Calculated properties

Compound  Space group  System  Theory  Remark  Result  lab value
hexagonal ordered W$_{0.5}$Mo$_{0.5}$S$_2$  P$\bar{6}$m2, No. 187  -  optB88-vdW  -  lowest ω$_{opt}$(Γ) (< 0 if imaginary) 28.24 cm⁻¹  -
orthorhombic OsPSb  Pmn2$_1$, No. 31  -  DFT-PBE  -  electron effective mass 0.65 m_e  -
Sr2HfTiO6  Fm-3m  -1% biaxial strain in the (001) plane  PET-OMAD-S (machine-learned potential)  -  energy difference ΔE with respect to the unstrained lattice 3.094 meV atom⁻¹; avg. in-plane stress (+ = tension) -3.988 GPa  -
trigonal GaAl$_2$N$_3$  P$\bar{3}$m1, No. 164  +3.6% equibiaxial strain in (10$\bar{1}$0)  DFT-PBEsol  without LO-TO splitting  highest Γ-point phonon frequency 717 cm⁻¹  -
trigonal TiC  P3m1, No. 156  -  rVV10  -  cell volume per atom 11.4 Å^3/atom  TiC (Fm-3m): volume 10.13 Å³/atom (diffraction)
rhombohedral Cr$_8$TlO$_{13}$  R$\bar{3}$, No. 148  -  DFT-r2SCAN  -  net spin moment 1.04 Bohr magnetons per atom  -
tetragonal NbOCl$_3$  P$\bar{4}$2$_1$m, No. 113  +1.2% strain applied along the [100] axis  PET-OMat-S+D3(BJ) (machine-learned potential)  -  cell volume per atom 23.5 Å^3/atom  unstrained NbOCl3 (P-421m): volume 23.43 Å³/atom (diffraction)
orthorhombic LiFeNO$_4$  Pnma, No. 62  -  DFT-PBEsol  not the ground state  formation energy -0.80 eV per atom  -
tetragonal ordered In$_{0.5}$Al$_{0.5}$P  P$\bar{4}$m2, No. 115  +1% strain applied along the [110] axis  DFT-PBE  without LO-TO splitting  highest Γ-point phonon frequency 399 cm⁻¹  -
tetragonal AlTaO$_4$  P$\bar{4}$m2, No. 115  external pressure of 3 GPa  DFT-PBEsol  -  cell volume per atom 9.6 Å^3/atom  AlTaO4 (C2/m) at ambient pressure: volume 11.73 Å³/atom (diffraction)
rhombohedral ordered Sn$_{0.5}$Ge$_{0.5}$Se$_{0.5}$Te$_{0.5}$  R3m, No. 160  -  DFT (LDA)  -  cell volume per atom 26.0 Å^3/atom  -
monoclinic ordered PbSe$_{0.25}$S$_{0.25}$Te$_{0.5}$  P2/m, No. 10  -  DFT-PBE  -  elastic Debye temperature θ$_D$ 194.2 K  -
cubic ordered Cd$_{0.75}$Hg$_{0.25}$Se  P$\bar{4}$3m, No. 215  -  Stillinger-Weber (force field)  -  bulk modulus K 53 GPa  -
trigonal ordered AlSe$_{0.25}$S$_{0.75}$  P3m1, No. 156  -  PBE+D3(BJ)  -  formation energy -0.85 eV per atom  -
rhombohedral YLiH$_2$F$_2$  R3m, No. 160  -  PBE+D3(BJ)  -  formation energy -1.98 eV per atom  -
CoMgAl4O8  F-43m  -  AM05  -  net spin moment 0.21 Bohr magnetons per atom  -